Computed values

Ti5C2N3 (space group I4/mmm), +1% biaxial strain in the (110) plane, other dimensions held / optB86b-vdW / near-Fermi-level density of states (DOS, window half-width ≈ 0.2 eV): 0.349 states/eV per atom
Fe2WMoO8 (space group P2, monoclinic) / PBE / smallest first-neighbour distance of oxygen: 1.815 Å / d_max from O to its first coordination shell: 2.160 Å
FeAlF5 (space group Immm, orthorhombic), +2.25% uniaxial deformation along [010] / PBEsol / maximum spin magnetic moment on a single atom: 3.560 Bohr magnetons / strain energy per atom: 2.008 meV atom⁻¹ / uniaxial normal stress (compression negative): 2.999 GPa
LiIn3 (space group Pm-3m, cubic) / LDA / near-Fermi-level density of states (DOS, window half-width ≈ 0.2 eV): 0.399 states/eV per atom
Cu3Sn (space group P63/mmc) / PBEsol (remark: doubtful) / near-Fermi-level density of states (DOS, window half-width ≈ 0.2 eV): 0.290 states/eV per atom
Hf4ZrC5 (space group R-3m, rhombohedral), -1.5% isotropic strain within the (0001) plane / PBEsol / length of lattice vector a: 3.217 Å / unit cell dimension c: 40.34 Å / crystallographic density Dx: 11.92 g/cm^3 / mean nearest-neighbour distance: 2.290 Å / smallest first-neighbour distance of hafnium: 2.286 Å / d_max from Hf to its first coordination shell: 2.290 Å
silicon carbide (space group P-6m2, hexagonal), +1% uniaxial deformation along [1-100] / rev-vdW-DF2 / volume: 13.9 Å^3/atom; vs measured: unstrained SiC (R3m): volume 10.33 Å³/atom (diffraction)
CaGaSiH (space group P3m1, trigonal), using the CaGaGeH cell parameters / PBE (remark: without LO-TO splitting) / maximum zone-center phonon frequency (no LO-TO splitting): 1126 cm-1
aluminum antimonide (space group F-43m, cubic) / PBE0 / calculated direct band gap: 2.990 eV; vs measured: smallest direct gap 2.22 eV (300 K)
NaSrP (space group P-62m), +1% biaxial strain in the (0001) plane, other dimensions held / HSE06@PBE / calculated direct band gap: 1.868 eV
Zr5Al2C3 (space group R-3m, rhombohedral), -2.4% uniaxial deformation along [0001] / PBEsol / volume: 16.0 Å^3/atom
SnGe (space group Imm2, orthorhombic), -1% isotropic strain within the (010) plane / GFN1-xTB (tight binding) / strain energy per atom: 1.062 meV atom⁻¹ / average in-plane stress (σxx + σyy)/2 (tensile > 0): -0.631 GPa
Sn3Ge5 (space group Pm) / r2SCAN / length of lattice vector a: 7.389 Å / unit-cell parameter b: 4.254 Å / unit cell dimension c: 7.426 Å / crystallographic density Dx: 5.429 g/cm^3 / mean nearest-neighbour distance: 2.562 Å / interaxial angle β in the conventional cell: 109.5 °
rock-salt vanadium carbide / r2SCAN / length of lattice vector a: 4.148 Å / crystallographic density Dx: 5.858 g/cm^3 / mean nearest-neighbour distance: 2.074 Å; vs measured: a = 4.15 Å (NaCl type), density 5.77 g/cm³ (specific gravity)
rutile titanium dioxide, -2.4% strain along the [001] axis, no transverse cell relaxation / r2SCAN / lowest zone-center optical phonon frequency (negative if imaginary): 118.0 cm-1 / average ε∞: 6.884 / orientationally averaged refractive index in the long-wavelength limit: 2.624; vs measured: unstrained TiO2 (rutile, P42/mnm): electronic permittivity 7.37 (weighted mean over directions), refractive index 2.7 (in air)
NaLi2CuO2 (space group I4mm, tetragonal), -3% isotropic strain within the (001) plane / LDA / calculated direct band gap: 2.894 eV
MgGa2O4 (space group Fd-3m), on the lattice of CdGa2O4 / PBEsol / mean nearest-neighbour distance: 2.057 Å / average distance from the Mg site to its 4 nearest neighbors: 2.058 Å
Cu8O2SeS (space group F-43m, cubic), -3% isotropic strain within the (001) plane / PBE+D3 / calculated Eg: 0.90 eV
ZnInGaTe4 (space group C2, monoclinic), +3% biaxial strain parallel to (001), zero out-of-plane strain / PET-OMat-S (machine-learned potential) / strain energy per atom: 11.75 meV atom⁻¹ / average in-plane stress (σxx + σyy)/2 (tensile > 0): 1.725 GPa
ZrTi2O6 (space group C2, monoclinic), +1.5% isotropic strain within the (100) plane / HSE06 / calculated direct band gap: 5.425 eV
ScAlO3 (space group R32), at 8 GPa / revPBE (remark: doubtful) / hole effective mass mh* harmonically averaged over directions: 1.237 m_e
PbAl2HfO6 (space group R32, rhombohedral) / PET-OMAD-S (machine-learned potential) / volume: 10.4 Å^3/atom
Li2TiTa (space group Pmm2) / PBE / calculated Eg: 0.00 eV
BiSb (space group R3m), +1.5% biaxial strain in the (11-20) plane / PBEsol / volume: 32.9 Å^3/atom
Ti5TaAl2C4 (space group P3m1, trigonal), -1.2% isotropic strain within the (0001) plane / PBEsol / near-Fermi-level density of states (DOS, window half-width ≈ 0.4 eV): 0.331 states/eV per atom / strain energy per atom: 4.685 meV atom⁻¹ / average in-plane stress (σxx + σyy)/2 (tensile > 0): -4.839 GPa
V2WCN2 (space group Amm2, orthorhombic), +4.5% isotropic strain within the (001) plane / PBEsol / volume: 9.7 Å^3/atom
Pb2TiSnO6 (space group P4/mmm) / PBEsol+U (remark: doubtful) / conduction-band effective mass: 0.43 m_e
phosphorus pentaselenide (space group Fdd2, orthorhombic) / LDA / hole effective mass mh* harmonically averaged over directions: 0.853 m_e
Ba2PdO3 (space group Immm, orthorhombic), +1.5% isotropic strain within the (001) plane / MACE-MPA-0 (machine-learned potential) / volume: 18.5 Å^3/atom; vs measured: unstrained Ba2PdO3 (Immm): volume 17.39 Å³/atom (diffraction)
Y2TaNbO8 (space group C2, monoclinic) / LAK / calculated Eg: 4.24 eV
K4CuP2 (space group R-3m, rhombohedral) / PET-OMat-S (machine-learned potential) / formation energy: -0.29 eV atom⁻¹
Cs3Ca2Cl7 (space group I4/mmm) / PBEsol / formation energy: -2.29 eV atom⁻¹